Calculated properties

| crystal | space group | system | experimental value | functional | remark | result |
|---|---|---|---|---|---|---|
| POClF2(102) surface | Pnma, orthorhombic | - | - | r²SCAN+rVV10 | - | surface energy 0.11 J/m² |
| Fe5Ni2 intermetallic | R-3m, rhombohedral | (11-20) facet | - | DFT-r2SCAN | - | work function 4.74 eV |
| Al2Mg2Te2S3 | P-3m1, trigonal | - | - | r²SCAN+rVV10 | - | volume 24.0 Å³ per atom |
| Ga2SiTe | I-42d | (112) surface | - | r²SCAN+rVV10 | may be polar | surface energy 0.91 J/m² |
| Co2TaGa | Fm-3m | - | - | DFT-r2SCAN | - | largest atomic moment 1.16 μB; magnetisation 0.45 T; size of the spin polarisation at Fermi level 100 %; lead of parallel spins over the best other order 131 meV per magnetic atom |
| iron aluminum silicide (Fe5AlSi4) | P4/mmm, tetragonal | - | - | DFT-r2SCAN | - | bulk modulus 258 GPa |
| NaPF6 | Fm-3m | (100) surface | - | DFT-r2SCAN | - | ionization energy 9.84 eV |
| Gd2S3-type Y2O3 | Pnma, orthorhombic | - | Y2O3 (cubic, Ia-3): formation enthalpy = -1905 kJ/mol, or -3.949 eV/atom (thermochemical tables) | DFT-r2SCAN | - | formation energy -3.77 eV per atom |